Calculated properties

Calculations on rhombohedral W4Ti3 (R3m) with PBEsol yield a mean atomic volume of 15.7 A^3/atom.
Calculations on orthorhombic IrNiGeSi (Pmc21) with r2SCAN yield a mean atomic volume of 13.8 A^3/atom.
With r2SCAN, we obtain for monoclinic ordered In0.25Ga0.25Al0.5Sb (C2/m) a mean atomic volume of 24.8 A^3/atom.
With HSE12, we obtain for tetragonal WFe3Si2 (P4/mmm) a mean atomic volume of 10.8 A^3/atom.
With PBEsol, we obtain for trigonal Cu2Al3 (P-3m1) (+1% [11-20] uniaxial strain) a mean atomic volume of 14.6 A^3/atom.
With r2SCAN, we obtain for tetragonal LiRbK2OI2 (I4mm) a mean atomic volume of 34.5 A^3/atom.
Calculations on TiAg2 (Cmcm) with MACE-MPA-0 (machine-learned potential) (remark: not the ground state) yield a mean atomic volume of 17.4 A^3/atom.
Calculations on B1 AlN (pressurized to 20 GPa) with AM05 yield a mean atomic volume of 7.8 A^3/atom. When AlN (P63mc) at ambient pressure is measured, the volume is 10.43 Å³/atom (diffraction).
Calculations on rhombohedral Ta4Mo (R-3m) with r2SCAN+rVV10 yield a mean atomic volume of 17.4 A^3/atom.
With PBEsol, we obtain for tetragonal ordered Mg0.5Hg0.5SnP2 (I-4) a mean atomic volume of 24.9 A^3/atom.
Calculations on WMoO6 (R3m) (at 6 GPa) with HSE06 yield a mean atomic volume of 13.4 A^3/atom.
Calculations on tetragonal ordered Hg0.5Zn0.5Se0.25Te0.75 (P-4m2) with HSE06 yield a mean atomic volume of 30.4 A^3/atom.
Calculations on monoclinic AgSn2Bi3 (Cc) with HISS yield a mean atomic volume of 36.7 A^3/atom.
With vdW-DF3-opt1, we obtain for hexagonal HfPdSi (P-6m2) a mean atomic volume of 16.1 A^3/atom. In the lab, HfPdSi (Pnma) shows a volume of 16.05 Å³/atom (diffraction).
With r2SCAN, we obtain for Sc3CuAl2 (P4/mmm) a mean atomic volume of 18.6 A^3/atom.
With PET-OMat-S (machine-learned potential), we obtain for monoclinic MoP2 (C2/m) ((001) biaxial strain, ε = -3%) a mean atomic volume of 14.2 A^3/atom.